compound & space group & case & method & remark & result & lab value \\
\hline
Cd$_2$Zn$_3$S$_2$Se$_3$ & Imm2 & $\mathrm{Ga_{Zn}}$ center (next to 2 S and 2 Se), on 1 of 9 sublattice sites & PBEsol & - & computed largest energy gap near the Fermi level 0.761 eV; computed E$_{gap}$ (HOMO-LUMO) 0.000 eV & - \\
SnSiO3 & R-3 & neutral O vacancy, 30-atom cell & HSE06 & - & computed largest energy gap near the Fermi level 1.896 eV; computed E$_{gap}$ (HOMO-LUMO) 1.896 eV & - \\
chalcopyrite copper aluminum ditelluride & - & $\mathrm{Fe_{Cu}}$ center, on 1 of 8 sublattice sites & evGW@r2SCAN & doubtful & computed largest energy gap near the Fermi level 1.239 eV & undoped CuAlTe2 (I-42d): band gap = 2.06 eV (approximate) \\
magnesium metasilicate ilmenite & - & $\mathrm{Pt_{Mg}}$ center, on 1 of 8 sublattice sites & rev-vdW-DF2 & doubtful & computed largest energy gap near the Fermi level 1.804 eV & undoped MgSiO3 (enstatite, Pbca): band gap = 8.8 eV (300 K, normal-incidence specular reflectance) \\
Rb2LiAlH6 & P-3m1 & neutral O interstitial, 60-atom cell & HSE06 & - & computed largest energy gap near the Fermi level 3.612 eV; computed E$_{gap}$ (HOMO-LUMO) 3.612 eV & - \\
RbZn$_4$As$_3$ & P4/mmm & - & B3LYP & - & computed largest energy gap near the Fermi level 1.015 eV; computed E$_{gap}$ (HOMO-LUMO) 1.015 eV & band gap = 0.58 eV (polycrystal, Arrhenius fit of intrinsic resistivity above 595 K) \\
Cd$_3$Zn$_4$S$_3$Te$_4$ & R3m & $\mathrm{Bi_{S}}$ center (site 2 of 3), on 1 of 9 sublattice sites & CAM-B3LYP & doubtful: the run may have ended in a false, metastable or unconverged electronic or spin state & computed largest energy gap near the Fermi level 1.462 eV; net μ$_{spin}$ per cell 0.000 μB; highest spin moment of any atom 0.044 μB & - \\
cesium tetraiodomercurate & P2$_1$ & $\mathrm{Te_{I}}$ center (site 3 of 4), on 1 of 16 sublattice sites & HSE06 & - & computed largest energy gap near the Fermi level 0.744 eV; computed E$_{gap}$ (HOMO-LUMO) 0.000 eV & - \\
SrIn2SnO6 & R3 & neutral In-on-Sn antisite, 40-atom cell & HSE06 & - & computed largest energy gap near the Fermi level 2.260 eV; computed E$_{gap}$ (HOMO-LUMO) 0.503 eV; net μ$_{spin}$ per cell 1 μB; highest spin moment of any atom 0.240 μB & - \\
orthorhombic CaGe$_2$O$_5$ & - & - & HSE06 & - & computed largest energy gap near the Fermi level 4.881 eV; computed E$_{gap}$ (HOMO-LUMO) 4.881 eV & - \\
tetradymite-type Sb$_2$SeTe$_2$ & - & $\mathrm{As_{Sb}}$ center, 7.14% As-doped & LMBJ & - & computed largest energy gap near the Fermi level 0.305 eV; computed E$_{gap}$ (HOMO-LUMO) 0.305 eV & undoped Sb2SeTe2 (R-3m): band gap = 0.34 eV (296 K, optical transmission) \\
VO3 & C2/m & F substituting for O (site 4 of 6), 1 in 24 & B1WC & - & computed largest energy gap near the Fermi level 1.538 eV; computed E$_{gap}$ (HOMO-LUMO) 0.788 eV; net μ$_{spin}$ per cell 5 μB; highest spin moment of any atom 0.822 μB & - \\
Ba5Ta4O15 & P-3m1 & Cd substituting for Ta (3-fold site), 1 in 4 & evGW0@r2SCAN & doubtful & computed largest energy gap near the Fermi level 2.002 eV & undoped Ba5Ta4O15 (P-3m1): band gap = 3.98 eV (powder, UV-vis diffuse reflectance) \\
PbSnSSe & P2$_1$/m & - & r²SCAN & - & computed largest energy gap near the Fermi level 0.667 eV; computed E$_{gap}$ (HOMO-LUMO) 0.667 eV & - \\
Ca$_2$VN$_3$ & Cmc2$_1$ & - & HSE06 & - & computed largest energy gap near the Fermi level 2.983 eV; computed E$_{gap}$ (HOMO-LUMO) 2.983 eV & - \\
CsNiC$_2$N$_2$Br & I4/mmm & - & HSE06 & - & computed largest energy gap near the Fermi level 3.673 eV; computed E$_{gap}$ (HOMO-LUMO) 3.673 eV; highest spin moment of any atom 1.715 μB & - \\
wurtzite-derived beta-copper gallium oxide & - & - & HSE06 & - & computed largest energy gap near the Fermi level 1.118 eV; computed E$_{gap}$ (HOMO-LUMO) 1.118 eV & band gap = 1.47 eV (powder, diffuse reflectance absorption edge) \\
CaGa$_4$O$_7$ & C2/c & $\mathrm{Rh_{Ga}}$ center (site 2 of 2), on 1 of 8 sublattice sites & GW (G0W0 from r2SCAN) & doubtful & computed largest energy gap near the Fermi level 2.626 eV & - \\
M-type LuTaO4 & C2/c & Cd substituting for Ta, 25% Cd & r²SCAN & - & computed largest energy gap near the Fermi level 3.536 eV; computed E$_{gap}$ (HOMO-LUMO) 0.021 eV & - \\
pyrochlore-type indium disilicate & - & $\mathrm{Sb_{Si}}$ center, on 1 of 8 sublattice sites & PBEsol & - & computed largest energy gap near the Fermi level 1.563 eV; computed E$_{gap}$ (HOMO-LUMO) 0.000 eV & - \\
CaB$_2$S$_4$ & Cc & neutral $\mathrm{V_{S}}$ center (site 4 of 4), 42 atoms per supercell & N12 & - & computed largest energy gap near the Fermi level 2.215 eV; computed E$_{gap}$ (HOMO-LUMO) 2.215 eV & - \\
zinc-blende BeS & F-43m & Rh substituting for Be, 1 in 27 & r2SCAN0 & doubtful & computed largest energy gap near the Fermi level 2.820 eV & undoped BeS (F-43m): band gap = 5.5 eV \\
Ga$_4$Al$_3$N$_7$ & Cm & neutral $\mathrm{V_{N}}$ center (site 5 of 7), 28 atoms per supercell & r2SCAN+D3(BJ) & - & computed largest energy gap near the Fermi level 2.420 eV; computed E$_{gap}$ (HOMO-LUMO) 0.000 eV & - \\
H$_2$InAsO$_5$ & P-1 & $\mathrm{Sn_{As}}$ center, on 1 of 4 sublattice sites & TASK & doubtful & computed largest energy gap near the Fermi level 2.798 eV & - \\